DFT results

Formula & Space group & Case & Method & Remark & Result & lab value \\
\hline
lithium iron germanide (LiFe$_6$Ge$_4$) & R$\bar{3}$m, No. 166 & (0001) facet, slab thickness = 19.1 Å & DFT (PBEsol) & doubtful & spin polarization near E$_F$ -56.01 % & - \\
intermetallic RuCoAl(1 0 0) & I4mm, No. 107 & slab thickness = 5.7 Å & DFT (PBEsol) & - & spin polarization near E$_F$ -15.29 %; largest on-site spin moment 1.116 μB & - \\
fcc cobalt & - & - & DFT (PBE) & - & spin polarization near E$_F$ -68.64 %; largest on-site spin moment 1.660 μB; polarization-averaged intraband plasma energy 7.412 eV; orientationally averaged ρλ figure of merit 4.575 10⁻¹⁶ Ω m² & Co (P63/mmc): plasma energy = 3.97 eV (Drude fit by eye to infrared optical constants), product of resistivity and mean free path = 12.2 10⁻¹⁶ Ω m² (film, by Fuchs' model, Fuchs-Sondheimer fit of resistivity against thickness); Co (cubic close-packed (fcc), nanocrystalline, Fm-3m): ordered moment = 1.8 μB (film, 21.6 nm, for Co, 300 K, SQUID magnetometry) \\
intermetallic PdNi$_2$(10$\bar{1}$0) & P$\bar{3}$m1, No. 164 & slab thickness = 11.4 Å & DFT (PBE) & - & spin polarization near E$_F$ -76.14 % & - \\